Computed values

transition-state theory on r2SCAN+rVV10 run on clean (110) facet of W, reaction [C4H10O3P]* + MoCl5 → Cl* + [C4H10O3P]MoCl4* at a full inhibitor layer of butylphosphonic acid (bound by BuPO3H2 → PC4H10O3* + ½ H2; 5.4 per nm²), less one molecule per cell,, 10 Pa gas pressure, 1.48 nm² cell (remark: not checked against measurements; from a constrained structure, not a true saddle; the adsorbed precursor is ionized, so this holds only at about one per cell; the reference layer relaxed to a lower form; the top may be a constrained point on the way into the layer; with estimated vibrations) finished: Arrhenius parameter E_a for the rate constant from the adsorbed state at 400 °C = 0.17 eV, base-10 logarithm of the Arrhenius A factor for reaction from the adsorbed precursor state in s⁻¹ at 400 °C = 11.4, log10 of the rate constant from the adsorbed state in s⁻¹ at 400 °C = 10.1, log10(forward TOF / s⁻¹) at 400 °C, without the back reaction = 4.1
B2GP-PLYP-D3(BJ)//ωB97X-D3(BJ) run on gas-phase dissociation PhNMe2 → C7H8N (SMILES C[N]c1ccccc1) + CH3, parent molecule: N,N-dimethylaniline (remark: not checked against measurements; spin-contaminated) finished: bond dissociation energy at 0 K = 3.06 eV
transition-state theory on optB88-vdW//r2SCAN+rVV10 run on amorphous SiO2 with 4.1 OH per 100 Å² of surface, reaction O-[C3H9Si]* + Ta(NMe2)5 → O-Ta(NMe2)4* + [C3H9Si]NMe2 (Ta(NMe2)5 = pentakis(dimethylamido)tantalum) at a full inhibitor layer of (dimethylamino)trimethylsilane (bound by SiMe3(NMe2) + H* → SiC3H9* + C2H7N; 2.8 per nm²), less one molecule per cell,, 10 Pa gas pressure, 1.45 nm² cell (remark: not checked against measurements; a higher saddle may lie on the way; one patch of a glass that a learned potential made; the slab has a lower form; with estimated vibrations) finished: log10 of the rate constant from the adsorbed state in s⁻¹ at 250 °C = -17.7
rev-vdW-DF2 run on WF6 on unpassivated, bare Co(0001), 1.19 intact molecules per nm² (remark: partly dissociated, with a bond stretched by over 18%) finished: shortest W_ads–Co_surf bond distance = 2.28 Å
r²SCAN run on glassy InGaZnO4, Zn atom (neighbours O at 1.91, 1.97, 2.02 and 2.15 Å; nearest metal Ga at 2.80 Å; 4.22 Å from the defect) at an O vacancy holding one H (charge 0; as H on metal; the missing O was bonded to 2 Ga and 1 Zn; nearest metals Ga at 1.9 Å, Zn at 2.5 Å, Ga at 2.9 Å, Ga at 3.0 Å and In at 3.6 Å) (remark: a learned potential made the glass; this form is never the stable one in HSE06) finished: s-projected atomic spin population (PAW sphere) = 0.004 electrons, n_p↑ − n_p↓ within the atomic PAW sphere = 0.014 electrons, n_d↑ − n_d↓ in the atom's PAW sphere = 0.024 electrons
HISS run on 4H-SiC, F at the C position, C(k) site, total magnetization 1 μ_B (q = +2) and 0 μ_B (q = +1) (remark: one charge is never the lowest (negative U); other motions may carry the capture; such barriers missed their lab check, and real ones can be far lower) finished: nonradiative electron capture barrier in the Marcus approximation, charge state +2 before capture = 0.46 eV
r2SCAN ΔSCF on r2SCAN+rVV10 geometries run on (NH2 + H)/Si(100)-(2×1) (one pair per dimer, all NH2 on one side of the row), Cl atom (bonded to Si; one of 2 alike) of intact adsorbed SiHCl3, areal coverage of 0.85 per square nanometer (remark: not checked against measurements) finished: Cl 2p3/2 binding energy shift relative to Cl bonded to Si in gas-phase SiHCl3 = -2.79 eV, initial-state Cl 2p3/2 chemical shift referenced to Si-bonded Cl in the free SiHCl3 molecule = -1.32 eV, electronic relaxation part of the chlorine 2p3/2 XPS shift, referenced to Cl attached to Si in SiHCl3 vapour = -1.47 eV
r2SCAN+rVV10 run on Pca2₁ Hf0.5Zr0.5O2 with 6.25% Y on cation sites, compensated by vacancies on 1.56% of O sites, Hf15Zr15Y2O63 SQS (one configuration), (001) film strained biaxially by -2%, collective polarization reversal, anions crossing the cation planes, Pbcm-mediated (remark: this method missed its lab check; real films switch at far lower fields) finished: intrinsic switching field from the maximum slope of the energy path, forward = 17.3 MV/cm, intrinsic coercive field from max. dE/dP along the path, backward switching = 15.8 MV/cm
ωB97M-V//PBE0-D3(BJ) run on the gas-phase reaction Rh(thd)3 + NH3 → Rh(NH2)(thd)2 + Hthd, thd: 2,2,6,6-tetramethyl-3,5-heptanedionato (remark: not checked against measurements) finished: enthalpy change of the reaction at 298 K = 164.0 kJ/mol, ΔG (298 K, 1 bar) = 140 kJ/mol, ΔG (500 K, 1 bar) = 123 kJ/mol, ΔG (700 K, 1 bar) = 105 kJ/mol
harmonic transition-state theory on rev-vdW-DF2 run on dissociation of Ta(NH3)Br3* into Ta(NH3)Br2* and Br* on N-terminated ε-TaN(10-11) (remark: this method missed its lab check on barriers) finished: decadic logarithm of the forward rate coefficient in s⁻¹ at 200 °C = 11.3, decadic logarithm of the forward rate coefficient in s⁻¹ at 300 °C = 11.6, decadic logarithm of the forward rate coefficient in s⁻¹ at 400 °C = 11.8, log10 of the reverse rate constant in s⁻¹ at 300 °C, per site at unit coverages = 6.7
r2SCAN+rVV10 run on amorphous silicon oxycarbide with 9% C and no H (modelled as Si42C10O64), one Ne atom (remark: not checked against measurements; the glass is a bond-switching model; in some cells the top is approximate, as no saddle converged) finished: median activation energy of permeability for 5 model cells (peak of the lowest-barrier path across the glass, gas-phase reference) = 0.16 eV, ZPE-corrected permeation barrier (highest point on the lowest-barrier path through the glass, relative to the free gas, median of 5 cells) = 0.18 eV, median diffusion barrier over 5 cells (highest point on the lowest-barrier path through the glass, relative to the lowest-energy site) = 0.31 eV, diffusion activation barrier E_D with zero-point vibrational energy (deepest well to the highest point on the easiest path through the amorphous matrix, median for 5 cells) = 0.33 eV
ωB97M-V//ωB97X-D3(BJ) run on WClBr4⁻(g) → WBr4⁻(g) + Cl(g) (remark: not checked against measurements; far from the other functionals) finished: D(0 K) = 3.78 eV
transition-state theory on r2SCAN+rVV10 run on clean (0001) facet of Ru, reaction HfCp(NMe2)3 → C11H22HfN3* + H* (by C-H scission; HfCp(NMe2)3 = (cyclopentadienyl)tris(dimethylamido)hafnium) at a full inhibitor layer of butanethiol (bound by BuSH → C4H9S* + ½ H2; 5.7 per nm²), 10 Pa gas pressure, 1.57 nm² cell (remark: not checked against measurements; a surface atom is drawn up, over an unknown barrier; from a constrained structure, not a true saddle; the final products' energy is unknown; the inhibitors move aside, over an unknown barrier; with estimated vibrations) finished: log₁₀ of the net reaction rate per surface site (s⁻¹) at 150 °C, side reactions ignored = -69.4, log₁₀ of the net reaction rate per surface site (s⁻¹) at 250 °C, side reactions ignored = -57.5, log₁₀ of the net reaction rate per surface site (s⁻¹) at 350 °C, side reactions ignored = -49.3
rev-vdW-DF2 run on dissociation of adsorbed AlH2I into adsorbed AlHI and H on the Al/Rh-terminated RhAl(110) surface (remark: this method puts whole depositions too far uphill; a bond is so stretched that an adsorbate may be little more than its pieces) finished: reaction energy for separately adsorbed reactants and products = -0.18 eV
ωB97M-V//ωB97X-D3(BJ) run on the gas-phase reaction MoCl5 + Si(OCH3)(OSiH3)3 → Mo(CH3O)Cl4 + SiCl(OSiH3)3, second reactant: a molecular model of a methoxy group; surface modeled: silica (remark: not checked against measurements) finished: ΔH of reaction at 298 K = -29.3 kJ/mol, Δ_rG(100 °C, 1 bar) = -34.1 kJ/mol, Δ_rG(200 °C, 1 bar) = -35.3 kJ/mol, Δ_rG(300 °C, 1 bar) = -36.4 kJ/mol, Δ_rG(400 °C, 1 bar) = -37.6 kJ/mol
ωB97M-V/SMD//B3LYP-D4 run on aqueous Ge-Si scission with OH⁻ as the etching species (GeH2(OH)-SiH3 cluster for SiGe), associative attack at 1 molar etchant, with 3 more water molecules included explicitly (remark: this method missed its lab check) finished: electronic energy of the product complex relative to the isolated reactants = -58.5 kJ/mol
r2SCAN+rVV10 run on Mg and Si co-doped wurtzite GaN (16.7% and 16.7% of cation sites, respectively), (0001) growth plane, 0% biaxial strain, disorder represented by a single quasi-random Ga32Mg8Si8N48 supercell (remark: not checked against measurements) finished: kt2 (electromechanical coupling) = 2.5 %
harmonic transition-state theory on rev-vdW-DF2 run on SiHCl2(ads) → SiCl2(ads) + H(ads) on the Mo(110) surface (remark: this method missed its lab check on barriers; further bonds break past the saddle) finished: decadic logarithm of the forward rate coefficient in s⁻¹ at 200 °C = 12.6, decadic logarithm of the forward rate coefficient in s⁻¹ at 300 °C = 12.8, decadic logarithm of the forward rate coefficient in s⁻¹ at 400 °C = 12.9, log10 of the reverse rate constant in s⁻¹ at 300 °C, per site at unit coverages = 10.5
transition-state theory on r2SCAN+rVV10 run on Al2O3 with an amorphous structure, one He atom, at the bottleneck of one simulation cell, within a ring of 4 Al and 4 O, centered 1.82 Å from the nearest atom of the unperturbed glass, shortest contact He···O 1.96 Å (remark: not checked against measurements; a learned potential made the glass; uncertain by an order of magnitude or more; a real film may be far more permeable) finished: base-10 logarithm of the gas permeability of that cell in mol/(m·s·Pa) at 25 °C in the dilute limit = -48.3, base-10 logarithm of the gas permeability of that cell in mol/(m·s·Pa) at 200 °C in the dilute limit = -35.5, base-10 logarithm of the gas permeability of that cell in mol/(m·s·Pa) at 400 °C in the dilute limit = -29.0
ωB97M-V/SMD//B3LYP-D4 run on first transition state in the aqueous cleavage of the B-O bond of [B(OH)F2-OSiH3]⁻ (a cluster model of borosilicate glass) by water (helped by H3PO4), 3 further explicit waters, etchant at 1 mol/L, dissociative path; at this point: B-O breaks and H transfer finished: B-O WBO (bond to leaving group) = 0.24, central B atomic charge (IAO) = 1.06 e, partial charge on the leaving oxygen from intrinsic atomic orbital analysis = -0.83 e
rev-vdW-DF2 run on surface-bound CHC on the mixed Al/Ru-terminated (110) plane of RuAl, in-plane cell area 1.01 nm² (remark: not checked against measurements) finished: average formation energy per adsorbate with respect to CH4 and H2 gases, 6.9 adsorbates/nm² = 2.61 eV, average formation energy per adsorbate with respect to CH4 and H2 gases, 7.9 adsorbates/nm² = 2.76 eV
HSE run on B19 MoPt, r²SCAN meta-GGA geometry, axes labelled c, a, b from longest to shortest finished: specific Sharvin conductance, (111) plane = 0.772 ×10¹⁵ S/m²
r²SCAN run on LaRu2Al2B (P4/mmm) finished: unit cell dimension a = 4.213 Å, length of lattice vector c = 5.679 Å [experimental value: a = 4.21, c = 5.661 Å (295 K, diffraction)]
rev-vdW-DF2//r2SCAN+rVV10 run on β-Si3N4(0001) with 6.0 Si-H and 6.0 NH per nm², etch step (*N)2(*NH)SiH + HF(g) + H2O(g) → (*N)2(*NH)SiF + H2(g) + H2O(g) (HF replacing H, with H2O as the proton's relay), 1.50 nm² cell (remark: r2SCAN+rVV10 missed its lab check on barriers) finished: E_a from the adsorbed state = 1.56 eV, relative energy of the transition state, with the separated reactants as zero = 0.66 eV, barrier for the reverse step, starting from the adsorbed products = 2.50 eV
r²SCAN run on amorphous mixed oxide of indium, gallium and zinc in the atomic proportions 4:1:1, In atom (bonded to 6 O; 2.35 Å from the defect) at an O vacancy holding one H (charge -1; as H on metal; the missing O was bonded to 2 In and 2 Ga; nearest metals Ga at 1.8 Å, Ga at 2.2 Å, In at 2.3 Å, In at 2.3 Å and Ga at 3.4 Å) (remark: such values missed their lab check, which had only other elements; a learned potential made the glass; the structure isn't a minimum in HSE06; it may ionize in a larger cell; metals trap two of the electrons, and in HSE06 such forms are almost never as stable as charge +1) finished: nuclear quadrupole interaction constant C_Q(¹¹⁵In) = -70 MHz, asymmetry parameter η of the electric field gradient tensor = 0.19
r2SCAN+rVV10 run on antipolar orthorhombic (Pbca) Hf0.5Zr0.5O2 with Gd on 12.5% of the cation sites, Ge on 6.25% of the cation sites and compensating vacancies on 3.12% of the O sites, stress-free, one quasi-random Hf13Zr13Gd4Ge2O62 cell finished: average Bader charge per Gd atom = 2.21 e, average Bader charge per Hf atom = 2.72 e, average Bader charge per Zr atom = 2.67 e, average Bader charge per Ge atom = 2.48 e, average Bader charge per O atom = -1.35 e
HSE06+rVV10 on r2SCAN+rVV10 geometries run on isolated Cd atom on unsupported graphene with a divacancy whose rim has 4 C sites occupied by N (remark: the same calculation in r2SCAN+rVV10 missed its lab check) finished: depth of the deepest binding site below the free-atom energy (positive if bound) = 2.01 eV, saddle-point energy for permeation relative to the free atom = -1.33 eV, energy at the global minimum site vs. adatom on the pristine sheet = -1.83 eV, energy difference between the penetration transition state and an adatom on the pristine sheet, positive if the transition state is higher = -1.15 eV
PBE0-D3(BJ)//ωB97X-D3(BJ) run on the gas-phase dissociative ionization e⁻ + SbFCl2 → SbFCl⁺ + Cl + 2 e⁻ (remark: not checked against measurements) finished: thermochemical onset at 0 K = 11.97 eV
r²SCAN run on hexagonal La2O3 (P-3m1), Ti at the La position, net charge +1 e (remark: such values missed their lab check, which had only other elements) finished: La 3d core-electron binding energy shift ΔCEBE referenced to defect-free bulk (initial-state model, mean of 3 atoms at a distance of 3.4 Å from the defect centre) = 0.21 eV, La 3d core-electron binding energy shift ΔCEBE referenced to defect-free bulk (initial-state model, mean of 5 atoms at a distance of 4.0 Å from the defect centre) = 0.22 eV
HISS run on monoclinic HfO2 (P21/c), C on O's site next to interstitial H, on the O site with 4 Hf neighbours at a mean 2.20 Å, net spin 1 μB at charge -2 and 0 μB at charge -3 (remark: one charge is never the lowest (negative U); the pair isn't bound at some charges) finished: generalised configuration coordinate offset ΔQ between the -2 and -3 charge states = 2.54 amu^½ Å, largest atom displacement on changing charge state, -2/-3 = 0.10 Å
a collision-limit estimate on ωB97M(2)//PBE0-D3(BJ) run on gas-phase reaction CoCp(CO)(PH3) → CoCp(PH3) + CO (remark: not checked against measurements; far from the other functionals) finished: upper-bound log10 k(p→∞) at 200 °C, with k in s⁻¹ = -14.9, upper-bound log10 k(p→∞) at 300 °C, with k in s⁻¹ = -9.0, upper-bound log10 k(p→∞) at 400 °C, with k in s⁻¹ = -4.9
detailed balance with unit sticking on optB88-vdW//rev-vdW-DF2 run on HCOOH(ads) on Ir(211) (remark: the same calculation in rev-vdW-DF2 missed its lab check on binding energies) finished: log10 of the desorption rate constant in s⁻¹ at 200 °C = 5.0, log10 of the desorption rate constant in s⁻¹ at 300 °C = 7.0, log10 of the desorption rate constant in s⁻¹ at 400 °C = 8.3